Calculated properties

crystal, space group, case, functional, remark, result, measured
scandium hafnium oxide Sc2HfO5, No. 36, -, WC, doubtful, hole mass (harmonic mean over directions) 1.191 m_e, -
tungsten trisulphide, No. 221, -, PBE+D3(BJ), -, density of states within about 0.2 eV of the Fermi level 0.631 states/eV per atom; mean Fermi velocity 5.262 10⁵ m/s, -
ordered HgS0.5Te0.5, No. 123, -, PBE, -, density 9.110 g/cm³; mean distance to the nearest neighbour 2.933 Å; lattice constant a 4.175 Å; lattice constant c 5.866 Å; mean distance from the Hg site to its 6 nearest neighbours 2.946 Å, -
S2 Se1 Te1 Zr2, -, sheet, PBE, -, electron affinity 4.96 eV, -
SnO2, C2221, -, PBE, -, electron effective mass 0.49 electron masses, SnO2 (P42/mnm): electron mass = 0.3 m_e (density-of-states)
MgS, F-43m, -, PBEsol, -, volume 22.5 Å³ per atom, MgS (Fm-3m): volume = 17.61 Å³/atom (diffraction)
lithium scandium tetrafluoride, No. 166, -, r2SCAN, -, density 3.217 g/cm³; mean distance to the nearest neighbour 2.103 Å; lattice constant a 3.675 Å; lattice constant c 16.94 Å; mean distance from the Li site to its 8 nearest neighbours 2.284 Å, -
tantalum nickel silicide Ta3NiSi4, No. 6, -, PBEsol, -, volume 14.4 Å³ per atom, -
calcium magnesium arsenide CaMg2As2, No. 164, biaxially strained by +1.6% in the (0001) plane, PBEsol, -, strain normal to the (0001) plane -0.994 %, -
europium osmium arsenide Eu2Os12As7, No. 174, -, PBE+U, -, volume 16.4 Å³ per atom, -
PtCu2O4, I41/a, -, PET-MAD-S 1.6 (machine-learned potential), -, bulk modulus 129 GPa, -
Cl1 Li1 O6 Pt1, No. 149, in the LiNiO6Cl lattice, PBE, -, calculated smallest direct gap 1.582 eV, -